- Mn2Rb3Br7 (I4/mmm, no. 139): r²SCAN net magnetic moment μ 0.00 μB/atom
- CsCl-type MgNd: PBE V/N 29.4 Å^3/atom [experiment: volume = 28.96 Å³/atom (diffraction)]